DFT results

We ran DFT (r2SCAN) on a (11-20)-oriented film of NiF<sub>3</sub> (≈10-Å-thick layer) and found that its CBM depth below vacuum is 8.73 eV.
We ran DFT (LDA) on the (11-20) surface of Al2BPAs2 (P3m1) (3.7 Å film) and found that its CBM depth below vacuum is 4.59 eV.
When RbBrF<sub>2</sub> (11-20) (R-3m) (9.1 Å thick) is calculated with optB88-vdW, the CBM depth below vacuum is 3.15 eV.
When LiC<sub>2</sub>HO<sub>2</sub> (010) (P-1) (4.7 Å thick) is calculated with HSE06@PBE, the CBM depth below vacuum is 2.83 eV.
We ran HISS on Ga<sub>5</sub>NP<sub>3</sub>As (11-20) (R3m) (5.6 Å thick) and found that its CBM depth below vacuum is 4.53 eV.
When orthorhombic perovskite NaCoF<sub>3</sub> (100) (11.2 Å thick) is calculated with HISS (remark: not the ground state), the CBM depth below vacuum is 1.84 eV.
When a sheet of PbGeI4 (C2/m) (2 layers) is calculated with rVV10, the CBM depth below vacuum is 4.12 eV.
We ran SOGGA on NaCdSbS<sub>3</sub> (001) (C2/c) (16.5 Å thick) and found that its CBM depth below vacuum is 3.19 eV.
We ran DFT (PBEsol) on LaScAl<sub>2</sub>O<sub>6</sub> (100) (Imm2) (5.3 Å thick) (remark: doubtful: the cells may differ in a second way, such as a distortion that only some of them made, so their differences needn't come from the stated change) and found that its CBM depth below vacuum is 1.83 eV.
When the (100) surface of Sr4PbSe5 (I4/m) (19.6 Å film) is calculated with DFT (PBEsol), the CBM depth below vacuum is 2.40 eV.
We ran HISS on TlCdBr<sub>3</sub> (010) (Pnma) (4.1 Å thick) and found that its CBM depth below vacuum is 2.53 eV.
We ran HISS on Mg<sub>2</sub>Zn<sub>3</sub>Se<sub>5</sub> (100) (I-4m2) (4.1 Å thick) and found that its CBM depth below vacuum is 3.05 eV.
When the (001) surface of MgCuP (P4/nmm) (6.1 Å film) is calculated with DFT (PBEsol), the CBM depth below vacuum is 2.94 eV.
We ran hybrid DFT (HSE06) on Cr<sub>2</sub>InCl<sub>6</sub> (10-11) (P-31m) (12.7 Å thick) (remark: doubtful) and found that its CBM depth below vacuum is 5.19 eV.
We ran DFT (r2SCAN) on CuPbAsO<sub>4</sub> (010) (P-1) (11.4 Å thick) and found that its CBM depth below vacuum is 3.36 eV.
We ran r2SCAN+rVV10 on a 2D slab of MgMn<sub>2</sub>Cl<sub>6</sub> (C2/m) (1 monolayer) (remark: not the ground state) and found that its CBM depth below vacuum is 3.87 eV.
We ran HSEsol on In<sub>2</sub>ZrTe<sub>3</sub> (010) (C2/m) (12.8 Å thick) and found that its CBM depth below vacuum is 4.29 eV.
When the (11-20) surface of Ba2AuN (R3m) (7.9 Å film) is calculated with HISS, the CBM depth below vacuum is 1.45 eV.
We ran HISS on a sheet of MoTe2 (P-6m2) (2 layers) and found that its CBM depth below vacuum is 3.78 eV. In experiments on MoTe2 (P63/mmc), the electron affinity is 4.14 eV (film, 5.6 nm, UPS valence edge combined with the Tauc gap).
We ran vdW-DF2 on YAgSnTe<sub>3</sub> (001) (P2<sub>1</sub>/m) (9.4 Å thick) and found that its CBM depth below vacuum is 4.37 eV.
When BaOsFeO<sub>6</sub> (11-20) (P312) (7.6 Å thick) is calculated with DFT (r2SCAN), the CBM depth below vacuum is 5.24 eV.
When the (11-20) surface of Ti2Ru3Sb2 (R3m) (4.4 Å film) is calculated with hybrid DFT (HSE06), the CBM depth below vacuum is 3.86 eV.
We ran MS-B86bl on a (100)-oriented film of PtSiS (≈9 Å thick, S → Se substitution at the outermost S sites) and found that its CBM depth below vacuum is 4.53 eV.
We ran DFT (PBEsol) on the (010) surface of CdSbO2Cl (P21/m) (12.0 Å film) and found that its CBM depth below vacuum is 3.49 eV.
When RaCa<sub>2</sub>Sb<sub>2</sub> (11-20) (P-3m1) (10.3 Å thick) is calculated with DFT (PBEsol), the CBM depth below vacuum is 2.61 eV.
When the (11-20) surface of BeCdSSe (P3m1) (13.3 Å film) is calculated with DFT (r2SCAN), the CBM depth below vacuum is 3.46 eV.
When SrMg<sub>2</sub>As<sub>2</sub> (10-11) (P-3m1) (6.8 Å thick) is calculated with HISS, the CBM depth below vacuum is 1.95 eV.
We ran DFT (r2SCAN) on Cs<sub>2</sub>CaClI<sub>3</sub> (010) (Immm) (12.1 Å thick) and found that its CBM depth below vacuum is 1.26 eV.
We ran DFT (PBEsol) on the (001) surface of ZrF4 (P21/c) (3.8 Å film) and found that its CBM depth below vacuum is 5.34 eV.
We ran DFT (PBEsol) on BeCdHgS<sub>3</sub> (11-20) (P3m1) (7.8 Å thick) and found that its CBM depth below vacuum is 4.27 eV.
We ran DFT (LDA) on a 2D slab of HfTiS<sub>2</sub>Se<sub>2</sub> (C2/m) (1 monolayer) and found that its CBM depth below vacuum is 5.68 eV.
When Rb<sub>5</sub>Cl<sub>4</sub>I (110) (I4/mmm) (10.1 Å thick) is calculated with SG4, the CBM depth below vacuum is 1.20 eV.